First-principles data

compound; symmetry; system; method; remark; result; experiment
trigonal Au2AgSn2; P3m1; -; LAK; -; average DOS within approximately ±0.2 eV of the Fermi level 0.325 states/eV per atom; -
trigonal SrCaCu2Ga2; P-3m1; -; DFT (PBEsol); without LO-TO splitting; highest-frequency Γ mode without LO–TO splitting 209 cm^-1; -
rhombohedral MoV2S6; R-3; +2.4% axial strain in the [11-20] direction; r2SCAN+rVV10; -; calculated E_g 0.00 eV; -
rhombohedral K2BaSrI6; R3; biaxial ε_∥ = -0.5%, (0001) plane; WC; -; calculated E_g (direct) 4.061 eV; -
orthorhombic ZnTaPt2; Pmm2; -; HISS+SOC; -; "average DOS within approximately ±0.2 eV of the Fermi level 0.434 states/eV per atom; mean Fermi velocity ⟨v_F⟩ 5.464 10⁵ m/s"; -
Al2S2Te; I41md; -; DFT (r2SCAN); -; atomic volume 25.8 Å^3/atom; -
cubic NbN; Pm-3m; -; DFT (PBEsol); -; atomic volume 12.5 Å^3/atom; NbN (Fm-3m): volume = 10.50 Å³/atom (diffraction)
monoclinic SrCaAl2Si2O8F2; C2; -; DFT (r2SCAN); -; calculated E_g 6.07 eV; -
rhombohedral LuC3O6H3; R3m; -; DFT (LDA); doubtful: it includes the strain energy of another functional's geometry; heat of formation -1.63 eV/atom; -
rhombohedral PdRuF6; R-3; biaxial ε_∥ = +0.5%, (0001) plane; DFT (r2SCAN); -; "lattice parameter along the a axis 5.056 angstrom; c 14.12 angstrom; mass density 5.123 g/cm^3; mean distance to the closest neighbouring atom 1.955 angstrom; shortest Pd nearest-neighbour distance 2.158 angstrom; longest Pd–X distance (X = first-shell neighbor) 2.158 angstrom"; -
tetragonal Nb4N5; I4/m; biaxial ε_∥ = -1.6%, (001) plane; DFT (PBEsol); -; lowest q = 0 optical phonon frequency ν_opt (minus sign if imaginary) 160.2 cm^-1; -
tetragonal Ta2NbRu2Cu; P4mm; -; BEEF-vdW; -; heat of formation -0.13 eV/atom; -